Computed values

compound; space group; observed; theory; remark; volume per atom [Å^3/atom]
potassium bismuth sulfide (KBiS2); P4/mmm; KBiS2 (R-3m): volume = 27.18 Å³/atom (293 K, diffraction); SevenNet-0 (machine-learned potential); -; 26.3
V4MoSi3; I4/mcm; -; PET-MAD-S 1.6 (machine-learned potential); -; 13.3
Ti7ZrN4; Amm2; -; PET-OMAD-S (machine-learned potential); -; 12.5
InAlGa2Sb4; Pmm2; -; DFT (r2SCAN); -; 30.6
LaNi2Ge2; I4/mmm; -; DFT (r2SCAN); -; 17.3
ZnCd2SeTe2; P3m1; -; DFT-PBEsol; -; 29.8
In3AlP3Sb; Pmm2; -; PET-OMat-S (machine-learned potential); -; 27.1
Ni2GeSi; Pmn21; -; optB88-vdW; -; 13.2
NiCu6Ti; Pmm2; -; DFT (LDA); -; 11.5
In4AsP3; P-43m; -; DFT-PBE; -; 27.2
HfTiO4; Pmmm; -; SevenNet-0 (machine-learned potential); -; 11.7
FeNi; P-6m2; FeNi (P4/mmm): volume = 11.49 Å³/atom (diffraction); DFT-PBEsol; -; 10.7
ZnMgO2; P3m1; -; MACE-MPA-0 (machine-learned potential); -; 12.3
InScY2N4; P4mm; -; PET-OMat-S (machine-learned potential); -; 13.6
In2Al2N3As; Cm; -; PET-MAD-S 1.6+D3(BJ) (machine-learned potential); -; 15.2
MoHfSi; Pnma; -; PET-MAD-S 1.6 (machine-learned potential); -; 16.5
ZnCdBe2Se4; Cm; -; DFT (r2SCAN); -; 21.1
Sn2SiGeO8; Cmmm; -; r2SCAN+rVV10; -; 10.2
Ge4HfSn2SiO16; P1; -; MACE-MPA-0 (machine-learned potential); -; 18.3
ZrWO4; Pc; -; SevenNet-0 (machine-learned potential); -; 12.0
Ge5C3; P-43m; -; DFT (r2SCAN); -; 14.4
Nb2AsP; Imm2; -; SevenNet-l3i5 (machine-learned potential); -; 17.1
zincblende gallium(III) phosphide; F-43m; volume = 20.24 Å³/atom (diffraction); DFT-PBE; -; 20.9
CdZnBe10O12; P1; -; PBE+D3(BJ); -; 7.9
Ga2SbP; P-4m2; -; PET-OMat-S (machine-learned potential); -; 25.2
TaScC2; R-3m; -; PET-OMat-S (machine-learned potential); -; 11.8
GaInAs2; P3m1; -; DFT-PBEsol; -; 25.4
Co2GeSi; P21; -; DFT (r2SCAN); -; 11.3
ZrW3O8; P1; -; PET-OMat-S (machine-learned potential); doubtful: it relaxed to a cell whose proportions differ from the given one's by over 8%; 11.7
Al3P2Sb; I-4m2; -; DFT-PBEsol; -; 23.1
Ni6ScC2Te2; Pm; -; DFT-PBEsol; -; 14.3
PtHfSSe3; Cm; -; PBE+D3(BJ); -; 21.8